First-principles data

PbCaTi2O6 [No. 160], -2% isotropic strain within the (0001) plane; PET-MAD-S 1.6 (machine-learned potential); average volume per atom 11.7 A^3/atom
RbSrLaTeO6 [No. 216]; PET-OMAD-S (machine-learned potential); average volume per atom 16.1 A^3/atom
Ni4SiGe3 [No. 6]; r2SCAN meta-GGA; average volume per atom 12.9 A^3/atom
YCo2Ge2 [No. 139]; SevenNet-0 (machine-learned potential); average volume per atom 15.9 A^3/atom
InB3N4 [No. 25], under 1.5 GPa pressure; rev-vdW-DF2; average volume per atom 10.0 A^3/atom
GaP [P63/mmc]; rVV10; average volume per atom 25.3 A^3/atom [experimental value: GaP (F-43m): volume 20.24 Å³/atom (diffraction)]
InGaAlP3 [No. 44], +2% isotropic strain within the (001) plane; DFT (PBEsol); average volume per atom 22.3 A^3/atom
body-centered cubic Mg; DFT (PBE); average volume per atom 23.5 A^3/atom [experimental value: Mg (P63/mmc): volume 23.79 Å³/atom (diffraction)]
Ta3NbS10 [No. 99], under 4 GPa pressure; PET-OMat-S (machine-learned potential); average volume per atom 31.7 A^3/atom
CdHgSSe [No. 160], -1% isotropic strain within the (0001) plane; revPBE; average volume per atom 28.1 A^3/atom
Hf2Zr3O10 [R-3m], at 2 GPa; DFT (PBE); average volume per atom 11.0 A^3/atom
BaNi2P2 [No. 139], +2% isotropic strain within the (001) plane; PET-OMat-S (machine-learned potential); average volume per atom 18.9 A^3/atom
CaB6 [Pm-3m]; DFT (PBEsol); average volume per atom 10.1 A^3/atom [experimental value: volume 10.21 Å³/atom (diffraction)]
NbMo3 [R-3m]; r2SCAN meta-GGA; average volume per atom 16.2 A^3/atom
CoNi3Si8 [No. 65], +1% isotropic strain within the (001) plane; GFN1-xTB (tight binding); average volume per atom 14.6 A^3/atom
Au2BiInO4 [No. 164]; r2SCAN meta-GGA; average volume per atom 16.5 A^3/atom
Ti4MoCN4 [No. 44], under uniaxial strain of +0.75% in the [010] direction; DFT (PBE); average volume per atom 9.8 A^3/atom
In2AlPAs2 [No. 8], under 2 GPa pressure; MACE-MPA-0+D3(BJ) (machine-learned potential); average volume per atom 24.9 A^3/atom
Ti3IrSi4 [No. 6], +1.6% isotropic strain within the (001) plane; r2SCAN meta-GGA; average volume per atom 14.6 A^3/atom
HgNiAs2O7 [No. 15]; PBE+U; average volume per atom 15.1 A^3/atom
Cr2Br5 [No. 15]; MACE-MPA-0 (machine-learned potential); average volume per atom 27.9 A^3/atom
Al5PAs4 [No. 160], +0.5% isotropic strain within the (0001) plane; PET-OMat-S (machine-learned potential); average volume per atom 23.2 A^3/atom
FeB-type HfSi, +1.5% isotropic strain within the (001) plane; SevenNet-0 (machine-learned potential); average volume per atom 17.5 A^3/atom [experimental value: unstrained HfSi (Pnma): volume 16.97 Å³/atom (diffraction)]
Hf3Zr [Pmm2], at 0.5 GPa; DFT-LDA; average volume per atom 20.9 A^3/atom